First-principles data

We ran vdW-DF-cx on monoclinic CrS [C2/c] (remark: in its own antiferromagnetic order) and found that its magnetic moment is 0.00 μB per atom.
We ran vdW-DF2 on EuO [Fm-3m] and found that its magnetic moment is 3.48 μB per atom. When EuO (Fm-3m) is measured, the saturation moment per atom is 3.4 μB (NaCl type, 0 K).
We ran LAK on tetragonal UAs2 [P4/nmm] (remark: in its own antiferromagnetic order) and found that its magnetic moment is 0.00 μB per atom.
We ran vdW-DF2 on spinel ZnCr2S4 (remark: in its own antiferromagnetic order) and found that its magnetic moment is 0.00 μB per atom. As measured, ZnCr2S4 (Fd-3m) has a saturation moment per atom of 0.8571 μB (single crystal, in a saturating field, 1.5 K, pulsed-field magnetisation).
When tetragonal FeTe [P4/nmm] is calculated with optB86b-vdW (remark: in its own antiferromagnetic order), the magnetic moment is 0.00 μB per atom.
When hexagonal Ti2Ga [P63/mmc] is calculated with r2SCAN+rVV10, the magnetic moment is 0.24 μB per atom.
When hexagonal Sc5Sn3 [P63/mcm] is calculated with vdW-DF-cx, the magnetic moment is 0.00 μB per atom.
We ran r2SCAN+D4 on tetragonal CoGa3 [P42/mnm] and found that its magnetic moment is 0.00 μB per atom.
When rock-salt CoO [Fm-3m] is calculated with optB86b-vdW (remark: in its own antiferromagnetic order), the magnetic moment is 0.00 μB per atom.
When orthorhombic LaNi12B6 [Cmc21] is calculated with MS2, the magnetic moment is 0.00 μB per atom.
When orthoferrite YbFeO3 [Pnma] is calculated with r²SCAN (remark: in its own antiferromagnetic order), the magnetic moment is 0.00 μB per atom. As measured, it has a saturation moment per atom of 0.009 μB (orthoferrite, in a saturating field, weak ferromagnetic moment of canted antiferromagnet).
We ran BLYP on tetragonal CuB2O4 [I-42d] (remark: in its own antiferromagnetic order) and found that its magnetic moment is 0.00 μB per atom.
We ran r²SCAN on CeRu4P12 [Im-3] (remark: in its own antiferromagnetic order) and found that its magnetic moment is 0.00 μB per atom.
We ran r2SCAN+D4 on MnSiO3 [P21/c] (remark: in its own antiferromagnetic order) and found that its magnetic moment is 0.00 μB per atom.
When Co2MnSn [Fm-3m] is calculated with vdW-DF2, the magnetic moment is 1.26 μB per atom. In the lab, it shows a saturation moment per atom of 1.27 μB (saturation magnetisation).
We ran MS2 on B2 RuGa and found that its magnetic moment is 0.00 μB per atom.
We ran RPBE on sphalerite-type CuF and found that its magnetic moment is 0.00 μB per atom.
We ran LAK on tetragonal MnSn2 [I4/mcm] (remark: in its own antiferromagnetic order) and found that its magnetic moment is 0.00 μB per atom.
We ran SCAN on hexagonal La5Ge3 [P63/mcm] and found that its magnetic moment is 0.36 μB per atom.
When hcp Dy [P63/mmc] is calculated with PBE (remark: 4f moments left out), the magnetic moment is 0.00 μB per atom. Experimentally, Dy (P63/mmc) has a saturation moment per atom of 10.2 μB (extrapolated to 0 K).
When B2 HfRu [Pm-3m] is calculated with BEEF-vdW, the magnetic moment is 0.00 μB per atom.
When Pt [Fm-3m] is calculated with BEEF-vdW, the magnetic moment is 0.21 μB per atom.
When full-Heusler Co2MnGe is calculated with r2SCAN+rVV10, the magnetic moment is 1.25 μB per atom. Measurements on it find a saturation moment per atom of 1.272 μB (polycrystal, saturation magnetisation from M-H loops at 5 K).
We ran PBE+D3 on lacunar spinel GaMo4S8 [F-43m] and found that its magnetic moment is 0.08 μB per atom.